{"compound": "perovskite RuYO3", "method": "PBEsol", "volume [Å³/atom]": 11}
{"compound": "monoclinic ordered Ge0.6Sn0.4Se0.4Te0.6", "space_group": "C2/m", "method": "HSE06", "volume [Å³/atom]": 27}
{"compound": "BaIn2O4", "space_group": "P21/m", "system": "+0.8% biaxial strain in the (100) plane", "method": "r2SCAN", "volume [Å³/atom]": 16, "experimental value": "unstrained BaIn2O4 (P21/c): volume 14.68 Å³/atom (diffraction)"}
{"compound": "MgCd2HgTe4", "space_group": "P3m1", "system": "P3m1 order with 30% unlike pairs", "method": "LDA", "volume [Å³/atom]": 33}
{"compound": "tetragonal AlRh6Zr", "space_group": "P4/mmm", "system": "+1% (001) biaxial strain", "method": "PBEsol", "volume [Å³/atom]": 14}
{"compound": "triclinic C26H12F6P2S4", "space_group": "P-1", "method": "rVV10", "volume [Å³/atom]": 12}
{"compound": "orthorhombic Cd5Ru6P", "space_group": "Immm", "method": "r2SCAN", "volume [Å³/atom]": 16}
{"compound": "KPbBr3", "space_group": "R-3c", "method": "HSE06", "volume [Å³/atom]": 39}
{"compound": "rhombohedral Rh6Zr7", "space_group": "R-3m", "method": "MACE-MPA-0 (machine-learned potential)", "volume [Å³/atom]": 18}
{"compound": "monoclinic NaHSe", "space_group": "P2_1/m", "method": "HSE06", "volume [Å³/atom]": 20}
{"compound": "trigonal MoCr2Se4Te2", "space_group": "P3m1", "system": "at 3 gigapascals", "method": "rVV10", "remark": "not the ground state; doubtful", "volume [Å³/atom]": 21}
{"compound": "tetragonal ordered Cr4In0.5Ga0.5", "space_group": "P4/m", "method": "PET-OMat-S (machine-learned potential)", "volume [Å³/atom]": 13}
{"compound": "hexagonal CdCaPH", "space_group": "P6_3mc", "method": "r2SCAN", "volume [Å³/atom]": 19}
{"compound": "monoclinic BiAc2Li4K2Sb3", "space_group": "Cm", "method": "HSE06", "volume [Å³/atom]": 31}
{"compound": "tetragonal BiMg5Ga2", "space_group": "I4/mmm", "system": "+1.6% (001) biaxial strain", "method": "r2SCAN", "volume [Å³/atom]": 22}
{"compound": "orthorhombic Al2CuIr", "space_group": "Cmme", "system": "uniaxially strained by -1.6% along [010]", "method": "PBEsol", "volume [Å³/atom]": 13}
{"compound": "monoclinic C2H6N4Se2", "space_group": "P2_1/c", "system": "+0.5% (001) biaxial strain", "method": "HSE06+D3(BJ)", "volume [Å³/atom]": 11}
{"compound": "Nb2Co5NiAl4", "space_group": "I4/mmm", "method": "r2SCAN+rVV10", "volume [Å³/atom]": 12}
{"compound": "La2AlSi", "space_group": "Amm2", "system": "-4.5% biaxial strain in the (010) plane", "method": "r2SCAN", "volume [Å³/atom]": 26}
{"compound": "LaHfAgN", "space_group": "Cmcm", "method": "SevenNet-l3i5 (machine-learned potential)", "volume [Å³/atom]": 20}
{"compound": "monoclinic C18H10Cl2O2S2", "space_group": "P2_1/c", "method": "LDA", "volume [Å³/atom]": 10, "experimental value": "volume 11.04 Å³/atom (130 K, diffraction)"}
{"compound": "orthorhombic Ni5V", "space_group": "Cmmm", "method": "r2SCAN", "volume [Å³/atom]": 11}
{"compound": "trigonal AlRbSe2O8", "space_group": "P-3m1", "system": "at 8 gigapascals", "method": "SevenNet-l3i5 (machine-learned potential)", "volume [Å³/atom]": 14}
{"compound": "monoclinic URbO3Cl", "space_group": "P2_1/m", "method": "PBEsol", "volume [Å³/atom]": 21, "experimental value": "volume 20.88 Å³/atom (296 K, diffraction)"}